DFT results

Crystal, Space group, Case, expt., Theory, Remark, Result
Pt, #225, -, volume = 15.09 Å³/atom (diffraction), vdW-DF, -, volume 16.4 A^3/atom
Mo2ReTe8W, #25, -, -, DFT (LDA), -, calculated energy band gap 0.00 eV
InGa4N5, R3m, +1.5% biaxial strain in the (0001) plane, -, PET-OMat-S (machine-learned potential), -, volume 12.9 A^3/atom
Cd2Zn2S3Se, P3m1, -, -, DFT (r2SCAN), -, CBM effective mass 0.16 m0
CoSe4V, #65, -, -, PW91, -, volume 19.7 A^3/atom
GaP, #216, lattice fixed to that of GaAs, "unstrained GaP (F-43m): Poisson's ratio = 0.244 (isotropic average of measured elastic constants), longitudinal speed of sound = 6.32 km/s (298 K), transverse speed of sound = 3.75 km/s, Debye temperature = 446 K (300 K)", RPBE+D3, -, Poisson's ratio (Hill) 0.133; vL (polycrystal) 5.377 km s⁻¹; transverse elastic wave velocity in the polycrystal 3.499 km s⁻¹; θD from elastic constants 398.1 K
cubic CaO3Ti, #221, -, "CaO3Ti (orthorhombic perovskite, Pnma): smallest direct gap = 3.5 eV (Gamma-Gamma, approximate)", GW (G₀W₀@PBE), -, calculated smallest direct gap 3.876 eV
NbSi4Ti, #38, under uniaxial strain of -1.5% in the [001] direction, -, DFT-PBEsol, -, calculated energy band gap 0.00 eV
CoNi2Pt, #12, -, -, MACE-MPA-0 (machine-learned potential), -, lowest zone-centre optic mode frequency (negative when imaginary) 108.0 cm⁻¹
Ge2Pd2Ru3Si3, #65, -, -, DFT-PBEsol, -, volume 13.4 A^3/atom
SrPbTiSnO6, Pmm2, on the lattice of BaSrTiSnO6, -, DFT (LDA), without LO-TO splitting, maximum zone-center phonon frequency (no LO-TO splitting) 776 cm⁻¹
monoclinic C5Nb6, #12, -, volume = 12.00 Å³/atom (diffraction), PET-OMat-S (machine-learned potential), -, volume 12.4 A^3/atom